First-principles data

Bi3O4Se2Y (Amm2) was studied in revTPSS (remark: doubtful: it includes the strain energy of another functional's geometry), where its E_form equals -1.61 eV atom⁻¹. As measured, K2PtF6 (P-3m1) has a formation enthalpy of -2055 kJ/mol (at 298 K, by solution calorimetry). Within HSE, K2PtF6 (Fm-3m) is found to have an E_form of -2.25 eV atom⁻¹. AlPS2SeTe (P1) was studied in GGA-PBEsol, where its E_form equals -0.37 eV atom⁻¹. Within optB86b-vdW, Mg2S2SeZn (Cmc21) is found to have an E_form of -1.26 eV atom⁻¹. Al3In2N2Sb3 (R3m) was studied in LDA, where its E_form equals 0.01 eV atom⁻¹. Within mBEEF, MoN5Nb4 (P-6m2) is found to have an E_form of -1.02 eV atom⁻¹. Within LAK, BiPtSbZr6 (P-6) is found to have an E_form of -0.65 eV atom⁻¹. Al2CuLiTe4 (I-4) was studied in GGA-PBEsol, where its E_form equals -0.47 eV atom⁻¹.